With r2SCAN meta-GGA, we obtain for Ba3NAs in Pm-3m (+0.5% uniaxial strain along [111]) (remark: without LO-TO splitting) a top optical phonon of 118 cm⁻¹. Calculations on Pb2CGe in P-6m2 with DFT-LDA (remark: without LO-TO splitting) yield a top optical phonon of 266 cm⁻¹. With PET-OMat-S (machine-learned potential), we obtain for WMoN2 in P3m1 (remark: without LO-TO splitting) a top optical phonon of 621 cm⁻¹. With DFT-LDA, we obtain for fluorite-type cobalt disilicide in Fm-3m (-1.5% biaxial strain in the (111) plane) (remark: without LO-TO splitting) a top optical phonon of 366 cm⁻¹. Calculations on tetragonal YLiO2 in I41/amd (on the lattice of LiInO2) with DFT (PBEsol) (remark: without LO-TO splitting) yield a top optical phonon of 552 cm⁻¹. With PET-OMat-S (machine-learned potential), we obtain for cubic Mg3PH3 in Pm-3m (remark: without LO-TO splitting) a top optical phonon of 632 cm⁻¹. Calculations on hexagonal boron phosphide (BP) in P-6m2 (-2% biaxial strain in the (0001) plane) with GFN1-xTB (tight binding) (remark: without LO-TO splitting) yield a top optical phonon of 1020 cm⁻¹. Measurements on unstrained BP (zinc blende, F-43m) find a highest zone-centre phonon of 794 cm⁻¹ (300 K, Raman scattering). With MS2, we obtain for trigonal ordered Cs0.5Li1.5S in P-3m1 (remark: without LO-TO splitting) a top optical phonon of 683 cm⁻¹. With DFT (PBEsol), we obtain for LiCaBi in F-43m (remark: without LO-TO splitting) a top optical phonon of 254 cm⁻¹. With DFT (PBEsol), we obtain for trigonal Hg2PbSTe2 in P3m1 (remark: without LO-TO splitting) a top optical phonon of 165 cm⁻¹. With MACE-MPA-0 (machine-learned potential), we obtain for zinc-blende GaP in F-43m (+0.8% biaxial strain in the (001) plane) (remark: without LO-TO splitting) a top optical phonon of 328 cm⁻¹. In the lab, unstrained GaP (zinc blende, F-43m) shows a highest zone-centre phonon of 367 cm⁻¹ (Raman spectroscopy). With WC, we obtain for hexagonal Na6PBi in P-6m2 (+2.25% biaxial strain in the (0001) plane) (remark: without LO-TO splitting) a top optical phonon of 215 cm⁻¹. With MACE-MPA-0 (machine-learned potential), we obtain for orthorhombic ZnNa2O2 in Ibam (remark: without LO-TO splitting) a top optical phonon of 480 cm⁻¹. Calculations on Ga5PAs4 in R3m with GFN1-xTB (tight binding) (remark: without LO-TO splitting) yield a top optical phonon of 318 cm⁻¹. Calculations on Ca2SSe in P-6m2 with DFT (PBEsol) (remark: without LO-TO splitting) yield a top optical phonon of 233 cm⁻¹. With DFT (PBE), we obtain for orthorhombic In2Sc2YN5 in Immm (remark: without LO-TO splitting) a top optical phonon of 572 cm⁻¹.